| compound | symmetry | system | method | remark | result | experiment |
|---|---|---|---|---|---|---|
| monoclinic BeHCl | P21/c, No. 14 | - | r²SCAN+rVV10 | - | V/N 14.6 Å^3/atom | - |
| hexagonal Ta5SiC4 | P-6m2, No. 187 | nonmagnetic calculation | DFT-PBE | - | density 13.32 g/cm^3; atomisation energy per atom 8.22 eV/atom; density of states at the Fermi energy 0.35 per eV per atom | - |
| hexagonal YNiP | P63/mmc, No. 194 | - | DFT-r2SCAN | - | density 5.87 g/cm^3; energy relative to competing phases -55 meV per atom; atomisation energy per atom 5.39 eV/atom; density of states at the Fermi energy 0.47 per eV per atom | - |
| monoclinic Li3Ag2FeCl8 | C2/m, No. 12 | - | r²SCAN+U | - | density 3.32 g/cm^3; energy relative to competing phases 25 meV per atom | - |
| orthorhombic Fe2O2(OH)Cl | Pmn21, No. 31 | - | r²SCAN+U+rVV10 | - | V/N 12.9 Å^3/atom | - |
| cubic Cs2TlAlF6 | Fm-3m, No. 225 | - | DFT-HSE06 | - | net magnetization 0.00 μB per atom | - |
| K8Cu3O8 | P-1 | - | DFT-r2SCAN | - | calculated electronic band gap 0.54 eV | - |
| orthorhombic MnFeP | Pnma, No. 62 | - | DFT-r2SCAN | - | maximum magnetic moment on an individual atom 3.33 μB; magnetization 1.34 T; abs((N_↑ − N_↓)/(N_↑ + N_↓)) at EF 15 %; lowest energy among non-FM spin configurations, referenced to FM 15 meV per magnetic atom | ordered moment = 2.6 μB (for Mn) |
| orthorhombic rhodium(III) oxide hydroxide | Pmn21, No. 31 | - | DFT-PBE | - | calculated direct band gap 1.14 eV | - |
| Pb3IF5 | Amm2 | - | optB86b-vdW | - | density 7.75 g/cm^3 | - |
| monoclinic molybdenum(V) chloride | C2/m, No. 12 | - | DFT-PBE | - | density 2.29 g/cm^3; energy relative to competing phases -13 meV per atom; atomisation energy per atom 3.11 eV/atom; density of states at the Fermi energy 0.60 per eV per atom | MoCl5 (monoclinic, C2/m): density = 2.928 g/cm³ |
| Li8V9O12(AsO4)7 | Pm | - | r²SCAN+U | the magnetic order is undecided | net magnetization 0.03 μB per atom | - |
| rhombohedral NH4SiBr3 | R3m, No. 160 | - | r²SCAN+D4 | - | V/N 19.0 Å^3/atom | - |
| cubic Rh3Al | Pm-3m, No. 221 | - | DFT-r2SCAN | - | ΔHf -0.48 eV/atom | - |
| orthorhombic Cs2TlSrBr5 | Pmc21, No. 26 | - | DFT-r2SCAN | - | ΔHf -1.91 eV/atom | - |
| hexagonal tungsten dinitride | P-6m2, No. 187 | - | DFT-HSE06 | - | calculated direct band gap 1.99 eV | - |